MACE-MPA-0 (machine-learned potential) run on TaVSb2O10 [Cm] finished: volume = 13.7 Å^3/atom
HSE06 run on rhombohedral Sb2Se3, 2D sheet, layer count 2 (remark: doubtful: the step to a band edge, which was taken from another method's bands, may not hold here) finished: calculated minimum direct energy gap = 0.580 eV [measured: bulk Sb2Se3 (orthorhombic, Pnma): smallest direct gap 1.17 eV (298 K)]
PBE run on zinc blende TlBi, (110) face, slab thickness = 12.4 Å finished: work function φ = 4.19 eV
LDA run on alpha-TiNI [Pmmn] finished: formation enthalpy = -1.63 eV per atom
LDA run on ZrTi2SnTe8 [P2/m], 2D sheet, layer count 2 finished: density of states within about 0.2 eV of the Fermi energy = 0.449 states/eV per atom
HSE06 run on ScGa2AlN4 [P3m1], zirconium substituting for scandium, 1 in every 4 substituted (remark: doubtful) finished: net magnetic moment of the simulation cell (spin only) = 0.500 μB, max. atomic spin moment ms = 0.088 μB
vdW-DF-C09 run on WMoSe4 [C2/m], 2D sheet, layer count 2 finished: calculated energy band gap = 1.26 eV [measured: Mo0.5W0.5Se2 (monolayer, P63/mmc): optical gap 1.57 eV (monolayer, 300 K, photoluminescence)]
PBEsol run on GaAlO3 [R-3] finished: unit cell dimension a = 4.886 Å, c-axis lattice parameter = 13.26 Å, crystallographic density Dx = 5.258 g/cc, average nearest-neighbor distance = 1.884 Å, shortest interatomic distance = 1.876 Å
PBE+D3(BJ) run on CuInP2Se6 [P-31c], sheet, 1 layer finished: calculated energy band gap = 0.60 eV
PBEsol run on alpha-Co [P6_3/mmc] finished: unit cell dimension a = 2.458 Å, c-axis lattice parameter = 3.968 Å [measured: a = 2.51, c = 4.068 Å (hcp, 298 K)]
PBE run on WMoSi4 [C2/m], (100) surface, 11.8 Å film finished: work function φ = 4.49 eV
rSCAN run on β-TaNO, (001) face, slab thickness = 10.2 Å (remark: doubtful: it includes the strain energy of another functional's geometry) finished: γ_surf = 1.84 J m-2
r2SCAN run on TiVGe4 [F222] finished: formation enthalpy = -0.25 eV per atom
AM05 run on baddeleyite-type HfO2 finished: calculated energy band gap = 3.92 eV [measured: band gap 6.0 eV (monoclinic, approximate)]
PBE run on Al3PAsSb [Imm2], (010) face, slab thickness = 8.2 Å finished: average nearest-neighbor distance = 2.454 Å, film thickness t from the outermost nuclear positions = 6.855 Å, shortest interatomic distance = 2.354 Å
MACE-MPA-0 (machine-learned potential) run on Sn2Si6Ge3C5 [Imm2] finished: volume = 15.6 Å^3/atom